DFT results

1. trigonal InGaAlN3 in P3m1, trigonal: DFT-PBEsol (remark: without LO-TO splitting) top zone-centre optical mode 741 cm⁻¹
2. rhombohedral CaB2TiO6 in R-3c, rhombohedral: MACE-MPA-0 (machine-learned potential) (remark: without LO-TO splitting) top zone-centre optical mode 1167 cm⁻¹
3. tetragonal Na2GeN2 in I4/mmm, tetragonal, (100) in-plane biaxial strain of +1.5%, no out-of-plane cell relaxation: DFT-r2SCAN (remark: without LO-TO splitting) top zone-centre optical mode 963 cm⁻¹
4. rhombohedral Ir4NiSi2 in R-3m, rhombohedral: DFT-PBEsol (remark: without LO-TO splitting) top zone-centre optical mode 362 cm⁻¹
5. YRuPdSi2 in I-4m2: PET-OMat-S (machine-learned potential) (remark: without LO-TO splitting) top zone-centre optical mode 432 cm⁻¹
6. rhombohedral SrRuCdH6 in R3m, rhombohedral: PET-OMat-S+D3(BJ) (machine-learned potential) (remark: without LO-TO splitting) top zone-centre optical mode 1815 cm⁻¹
7. NSe2O in P-1, at 1 GPa: PET-OMat-S+D3(BJ) (machine-learned potential) (remark: without LO-TO splitting) top zone-centre optical mode 773 cm⁻¹
8. CdHg3Te4 in R3m, at 0.5 GPa: DFT-r2SCAN (remark: without LO-TO splitting) top zone-centre optical mode 149 cm⁻¹
9. hexagonal CdSe, +1% (10-10) biaxial strain: DFT (LDA) (remark: without LO-TO splitting) top zone-centre optical mode 188 cm⁻¹
10. tetragonal WPt in P4/nmm, tetragonal: DFT-HSE06 (remark: without LO-TO splitting) top zone-centre optical mode 229 cm⁻¹
11. MgB2GeN4 in I-42m: DFT-r2SCAN (remark: without LO-TO splitting) top zone-centre optical mode 938 cm⁻¹
12. tetragonal PtGaAgZn in P4mm, tetragonal: DFT-HSE06 (remark: without LO-TO splitting) top zone-centre optical mode 186 cm⁻¹
13. tetragonal Al4NP2Sb in P-4m2, tetragonal, +0.8% (110) biaxial strain: DFT-r2SCAN (remark: without LO-TO splitting) top zone-centre optical mode 498 cm⁻¹
14. cubic AlVO4 in Fd-3m, cubic: r²SCAN+D3(BJ)-ATM (remark: without LO-TO splitting) top zone-centre optical mode 997 cm⁻¹
15. K3SbS3 in R3m: SevenNet-0 (machine-learned potential) (remark: without LO-TO splitting) top zone-centre optical mode 316 cm⁻¹
16. Ca3AlN3 in P4/mmm, +2% uniaxial strain along [001], other dimensions held: DFT-HSE06 (remark: without LO-TO splitting) top zone-centre optical mode 991 cm⁻¹
17. orthorhombic SrGe4Se2S3 in Immm, orthorhombic: DFT-PBEsol (remark: without LO-TO splitting) top zone-centre optical mode 307 cm⁻¹
18. tetragonal In3BN2P2 in P-4m2, tetragonal, (001) in-plane biaxial strain of +1.5%, no out-of-plane cell relaxation: PET-OMAD-S (machine-learned potential) (remark: without LO-TO splitting) top zone-centre optical mode 618 cm⁻¹
19. MgS in F-43m: PET-MAD-S 1.6+D3(BJ) (machine-learned potential) (remark: without LO-TO splitting) top zone-centre optical mode 345 cm⁻¹ [measured: MgS (Fm-3m): highest zone-centre phonon = 240 cm⁻¹ (infrared spectroscopy)]
20. CS2 in Cmce, at 1.5 GPa: rev-vdW-DF2 (remark: without LO-TO splitting) top zone-centre optical mode 1519 cm⁻¹ [measured: CS2 (Cmce) at ambient pressure: highest zone-centre phonon = 1530 cm⁻¹ (ATR infrared)]
21. rhombohedral TaS in R-3m, rhombohedral: AM05 (remark: without LO-TO splitting) top zone-centre optical mode 179 cm⁻¹
22. trigonal HfTi2Zn3 in P-3m1, trigonal: DFT-PBEsol (remark: without LO-TO splitting) top zone-centre optical mode 261 cm⁻¹
23. tetragonal ordered Si0.25Ge0.75O2 in P-4, tetragonal, +1.2% (001) biaxial strain: DFT-PBEsol (remark: without LO-TO splitting) top zone-centre optical mode 1006 cm⁻¹
24. antifluorite Li2O: MACE-MPA-0 (machine-learned potential) (remark: without LO-TO splitting) top zone-centre optical mode 445 cm⁻¹ [measured: highest zone-centre phonon = 520 cm⁻¹ (antifluorite, powder, Raman spectroscopy)]
25. orthorhombic Mo4Pt3Ir in Cmm2, orthorhombic: DFT-PBEsol (remark: without LO-TO splitting) top zone-centre optical mode 242 cm⁻¹
26. MnFe2Pd3 in P4/mmm, on the lattice of MnFe2Co3: DFT-r2SCAN (remark: without LO-TO splitting) top zone-centre optical mode 324 cm⁻¹
27. tetragonal BaAgSn in P4/nmm, tetragonal: PET-OMat-S (machine-learned potential) (remark: without LO-TO splitting) top zone-centre optical mode 122 cm⁻¹
28. VCrNi8 in P4/m, -1.2% biaxial strain in the (001) plane: DFT-PBEsol (remark: without LO-TO splitting) top zone-centre optical mode 290 cm⁻¹
29. tetragonal SrTiPt2Al in I-4m2, tetragonal: MACE-MPA-0 (machine-learned potential) (remark: without LO-TO splitting) top zone-centre optical mode 273 cm⁻¹
30. cubic Ba2RuAlO6 in Fm-3m, cubic: DFT-r2SCAN (remark: not the ground state; doubtful: the differences between the cells may be largely numerical noise or rounding; without LO-TO splitting) top zone-centre optical mode 724 cm⁻¹
31. cubic NiCuTe in F-43m, cubic, -3% (001) biaxial strain: HISS+SOC (remark: without LO-TO splitting) top zone-centre optical mode 234 cm⁻¹
32. orthorhombic NaTlSSe in I212121, orthorhombic: DFT-r2SCAN (remark: without LO-TO splitting) top zone-centre optical mode 273 cm⁻¹